Simulation summary

## CrSi2-type TaGe₂
r²SCAN results
shear modulus of elasticity: 116 GPa
Young's modulus of elasticity: 282 GPa

## cadmium phosphide CdP₄ (P2₁/c, No. 14)
GGA-PBEsol results
mean atomic volume: 20.1 A^3/atom
measured: volume = 20.67 Å³/atom (diffraction)

## Ra₃GeO₅ (I4/mcm, No. 140), (101)-oriented surface
r²SCAN results
remark: may be polar
surface energy γ: 1.24 J m-2

## GaAl₇Te₁₆O₄₄ (P1, No. 1)
r2SCANh results
mean atomic volume: 14.3 A^3/atom

## AgGaP₂S₆ (C2, No. 5)
the RPA on parting layers (on PBEsol's orbitals, with r2SCAN+D4's spacing and relaxation) results
exfoliation energy in the random phase approximation: 15.5 meV/Å^2

## lutetium platinum boride LuPt₂B (P6₂22, No. 180)
r²SCAN results
mean atomic volume: 15.8 A^3/atom

## ordered Mg₀.₈Zn₀.₂S (I4̄m2, No. 119)
a hybrid's calculation of manganese's light (HSE06 ΔSCF on r2SCAN+U's structure, scaled to measurement) results
Mn²⁺ emission energy: 2.206 eV

## lanthanum palladium sulfide LaPd₃S₄ (Pm3̄n, No. 223)
r²SCAN results
incompressibility: 108 GPa

## zinc titanium oxide Zn₂TiO₄ (P4₃22, No. 95), (100)-oriented surface
r²SCAN results
surface energy γ: 1.27 J m-2

## vanadium iron boride V₂FeB₂ (P4/mbm, No. 127), (221)-oriented surface
r²SCAN results
surface energy γ: 3.70 J m-2

## YPt₄In₄ intermetallic (P6₃/mmc, No. 194), (0001)-oriented surface
r²SCAN results
surface energy γ: 1.01 J m-2

## barium hafnium selenide Ba₃Hf₂Se₇ (I4/mmm, No. 139)
r2SCAN+rVV10 results
mean atomic volume: 29.6 A^3/atom

## Sr₁₅CaCo₈Nb₈O₄₈ (Cm, No. 8), (111)-oriented surface, spin polarization neglected
r2SCAN+U results
surface energy γ: 1.60 J m-2

## BeCN₂ (I4̄m2, No. 119), Na at an interstitial site
r2SCAN, against HSE06's band edges results
donor energy level below the bottom of the conduction band: 1.98 eV
acceptor ionization energy: 3.03 eV
depth of the defect's deepest level from the nearer band edge: 1.98 eV

## nickel platinum silicide Ni₃PtSi₄ (Pm, No. 6)
r²SCAN results
net magnetic moment μ: 0.00 Bohr magnetons per atom

## Sr₁₆GeSi₇O₃₂ (P1, No. 1), (001)-oriented surface
r²SCAN results
surface energy γ: 0.97 J m-2

## Sr7HfN6 (Pbcn)
HSE06 results
calculated smallest direct band-gap energy E_g,dir: 2.04 eV
calculated E_gap with SO coupling: 2.04 eV

## Mn₂RuSn₃ intermetallic (Cmmm, No. 65), (001)-oriented surface
RPBE results
E_ads(H) from RPBE: -0.64 eV
E_ads(N) from RPBE: -0.56 eV
ΔE_H* − ΔE_N* (RPBE): -0.079 eV

## NaHg₂O₂I (P6₂22, No. 180)
DD-r2SCANH with spin-orbit coupling results
bandgap difference (lowest direct − fundamental, DD-r2SCANH): 0.33 eV

## ordered W₀.₅Mo₀.₅ (Cmmm, No. 65), (112)-oriented surface
GGA-PBEsol results
surface energy γ: 3.58 J m-2

## Ga₂₈Al₃AsO₄₈ (P1, No. 1)
r2SCANh results
calculated band gap: 2.64 eV

## titanium aluminum carbide Ti₂Al₄C₅ (R3̄m, No. 166)
r²SCAN results
net magnetic moment μ: 0.00 Bohr magnetons per atom

## titanium niobium oxide TiNb₃O₆ (R3̄, No. 148), (101̄1)-oriented surface
r2SCAN+U results
surface energy γ: 0.92 J m-2

## vanadium palladium carbide V₂PdC (P6₃/mmc, No. 194)
r²SCAN results
net magnetic moment μ: 0.00 Bohr magnetons per atom